Computed values

When TiBaO3 (perovskite) is measured, the band gap is 3.2 eV (approximate, undoped). HSE predicts that rhombohedral TiBaO3 in R-3 has a calculated band gap of 5.23 eV.
r²SCAN predicts that tetragonal Na2AsH in I4mm has an electron effective mass of 0.20 electron masses.
GGA-PBEsol gives monoclinic AlAuSe2O8 in C2/m an electron effective mass of 0.73 electron masses.
optB86b-vdW predicts that rhombohedral NbAl2LiO6 in R3 (remark: doubtful) has an electron effective mass of 2.45 electron masses.
r²SCAN predicts that Ga3AlPAs3 in Pmm2 (+1.5% uniaxial strain along [010], other dimensions held) has a lowest optical phonon at the zone centre (negative if imaginary) of 73.38 cm⁻¹.
GGA-PBEsol predicts that rhombohedral BiAlZn2O6 in R3 has a calculated smallest direct gap of 0.993 eV.
r²SCAN gives Mo3S3SeTe2 in Cm an electron effective mass of 0.76 electron masses.
vdW-DF-cx gives orthorhombic ScYB4 in Immm a density of states within about 0.2 eV of the Fermi level of 0.333 states/eV per atom.
In experiments on PbHfO3 (Pbam) at ambient pressure, the volume is 14.10 Å³/atom (100 K, diffraction). HSE predicts that PbHfO3 in R3m (at 5 GPa) has a volume of 13.8 Å³ per atom.
PET-OMat-S (machine-learned potential) predicts that PtPd2 in Cmcm (-3% uniaxial strain along [001]) has a volume of 15.3 Å³ per atom.
GGA-PBEsol gives cubic InCsH4 in F-43m a static dielectric constant of 5.9.
DFT-LDA gives GaVO4 in Cmcm a calculated band gap of 3.07 eV.
PET-OMAD-S (machine-learned potential) predicts that rhombohedral Ga4BNP4 in R3m has an elastic constant C44 of 51.56 GPa, a Poisson's ratio (Hill average) of 0.264, a Vickers hardness (empirical estimate) of 8.615 GPa, a longitudinal speed of sound in a polycrystal of 6.421 km/s, a transverse speed of sound in a polycrystal of 3.635 km/s and an elastic Debye temperature of 473.3 K.
GGA-PBEsol gives orthorhombic Ir2VTiO8 in Immm a lowest optical phonon at the zone centre (negative if imaginary) of -144.0 cm⁻¹.
GGA-PBEsol gives orthorhombic Ga2ScSr in Amm2 a density of states within about 0.2 eV of the Fermi level of 0.691 states/eV per atom, a mean Fermi velocity of 3.341 10⁵ m/s, a shear modulus (Hill average) of 25.36 GPa, a Young's modulus (Hill average) of 63.11 GPa, a Drude plasma energy (mean over directions) of 3.035 eV and a resistivity times mean free path, ρλ (mean over directions) of 19.89 10⁻¹⁶ Ω m².
DFT-LDA predicts that tetragonal In2ZnSc3 in P4/mmm has a density of states within about 0.4 eV of the Fermi level of 0.715 states/eV per atom.